PBEsol+DMFT run on CdIn2O4 (I41/amd), Ni substituting for Cd, 1 in 4 finished: largest local d moment surviving at long times in the paramagnet = 1.952 μ_B, maximum equal-time d-shell moment = 1.968 μ_B
hybrid DFT (HSE06) run on MoCuAl₄ (P4/mmm, #123), Mo-site vanadium, 1 in 4 finished: density of electronic states g(E) within roughly 0.4 eV on either side of the Fermi level = 0.393 states/eV per atom, spin polarization ratio near the Fermi energy = 5.81 %, highest spin moment of any atom = 2.633 μ_B
WC run on KTlCl₄(001) surface (I4₁/a, #88), 11.3 Å film finished: IP = 7.53 eV
r²SCAN+D3(BJ) run on Ga2TeSe (Pnma) finished: harmonic average of the effective mass of holes over crystal directions = 0.303 m₀
DFT-PBEsol run on barium titanium oxide (C2/c, #15) finished: ΔH_f = -3.10 eV per atom; vs experimental value: BaTiO3 (P4mm): formation enthalpy -1647 kJ/mol (298 K)
hybrid DFT (HSE06) run on Cs₄RuO₄, slab model of the (010) surface, about 13 Å thick (on the ordered crystal's own axes) finished: net spin moment = 0.22 Bohr magnetons per atom
vdW-DF-cx run on PtAgF₄ (Fmmm, #69) finished: density of electronic states g(E) within roughly 0.4 eV on either side of the Fermi level = 1.020 states/eV per atom
MACE-MPA-0 (machine-learned potential) run on Fe₂RuIr₈ (C2/m, #12) (remark: not the ground state) finished: volume = 14.0 Å³/atom
DFT (r2SCAN) run on NiV₂Se₄, slab model of the (010) surface, about 8 Å thick, with Te for the outermost Se (remark: doubtful) finished: IP = 5.01 eV
HSEsol run on rock-salt americium monophosphide(110) surface, 6.0 Å film finished: calculated VBM–CBM gap = 0.00 eV
hybrid DFT (HSE06) run on SrSn₂Ge₂ (P3̄m1, #164) (remark: doubtful: it includes the strain energy of another functional's geometry) finished: ΔH_f = -0.22 eV per atom
DD-r²SCANH run on magnesium heptaboride (C2/m, #12) finished: calculated largest spacing between adjacent energy levels near the Fermi level = 2.293 eV, calculated ε(lowest unoccupied) − ε(highest occupied) = 2.293 eV; vs experimental value: MgB7 (Imma): band gap 1.9 eV (single crystal, UV-vis spectroscopy)
DFT (r2SCAN) run on Ga5P2AsSb2 (C2) finished: cell parameter a = 5.764 Å, length of lattice vector b = 28.87 Å, unit cell dimension c = 4.074 Å
DFT-PBEsol run on BaLa₂Co (R3m, #160) finished: ΔH_f = -0.03 eV per atom
DFT (r2SCAN) run on Ga₆AlInAs₇Sb (Cm, #8) finished: ΔH_f = -0.41 eV per atom
HSEsol run on CsSnBi (P63mc), (11-20) surface, 9.2 Å film finished: calculated VBM–CBM gap = 0.77 eV
WC run on MgRhZn (I4mm, #107), Mg-site Ag, 1 in 9 finished: density of electronic states g(E) within roughly 0.4 eV on either side of the Fermi level = 0.306 states/eV per atom
DFT (r2SCAN) run on Ti₂Pd₂In, slab model of the (100) surface, about 11 Å thick (on the ordered crystal's own axes), with Ag for the outermost Pd (remark: doubtful: the cells may be in different spin or electronic states, so their differences needn't come from the stated change) finished: net spin moment = 0.32 Bohr magnetons per atom
M05 run on magnesium orthogermanate (Pbam, #55) finished: calculated largest spacing between adjacent energy levels near the Fermi level = 6.577 eV, calculated ε(lowest unoccupied) − ε(highest occupied) = 6.577 eV; vs experimental value: Mg2GeO4 (spinel, Fd-3m): optical gap 5.1 eV (film, spectroscopic ellipsometry)
vdW-DF-cx run on Sn6AsTe3S2 (C2/m) finished: density of electronic states g(E) within roughly 0.4 eV on either side of the Fermi level = 0.332 states/eV per atom
hybrid DFT (HSE06) run on TaMoS₂Se₂ (P3m1, #156), neutral Mo on the Se site (site 1 of 4), 36-atom cell finished: density of electronic states g(E) within roughly 0.4 eV on either side of the Fermi level = 0.378 states/eV per atom
PET-OMat-S (machine-learned potential) run on Cu₈Ge (I4/mmm, #139) finished: shear modulus (VRH average) = 40.41 GPa, Young's modulus (Voigt–Reuss–Hill average) = 109.6 GPa, elastic stiffness coefficient c11 = 199.5 GPa, elastic stiffness coefficient c12 = 67.40 GPa, elastic stiffness coefficient c13 = 113.8 GPa, elastic stiffness coefficient c33 = 152.5 GPa
DFT-PBEsol run on Au3Ag3Ga (P63/m), (0001) surface, 11.8 Å film finished: electron work function = 4.96 eV
PET-OMat-S (machine-learned potential) run on MgMnPd₁₄ (P4/mmm, #123), neutral missing Pd atom (site 5 of 5), 32-atom cell, from the pure elements finished: formation energy = 1.26 eV
hybrid DFT (HSE06) run on RbTlAu₂I₄ (I222, #23) finished: ΔH_f = -0.74 eV per atom
SevenNet-l3i5 (machine-learned potential) run on Mg₂Zn₃Al₂(100) surface (C2/m, #12), 9.1 Å film finished: E_surf = 0.53 J m-2
HISS run on Sc₂InAlN₄(110) surface (P4mm, #99), 8.9 Å film finished: calculated minimum direct band gap = 2.870 eV
MACE-MPA-0 (machine-learned potential) run on Mg3HfTi2Pd6 (Cmmm) finished: θ_D from elastic constants = 237.8 K
DFT (r2SCAN) run on TiVSn₂S₈ (P2/m, #10), freestanding sheet, 1 layer (remark: doubtful: the cells may differ in a second way, such as a distortion that only some of them made, so their differences needn't come from the stated change) finished: electron work function = 6.38 eV
r²SCAN+rVV10 run on CoCu2Al (C2/m), (010) surface, 5.4 Å film finished: density of electronic states g(E) within roughly 0.2 eV on either side of the Fermi level = 0.453 states/eV per atom, highest spin moment of any atom = 1.837 μ_B
TASK run on WAl₅ (P6₃22, #182), W-site La, 12.5% La finished: density of electronic states g(E) within roughly 0.4 eV on either side of the Fermi level = 0.255 states/eV per atom
rVV10 run on Mg₂Rh (P6̄2m, #189), Mg-site Ag (12-fold site), 1 in 18 finished: density of electronic states g(E) within roughly 0.4 eV on either side of the Fermi level = 0.376 states/eV per atom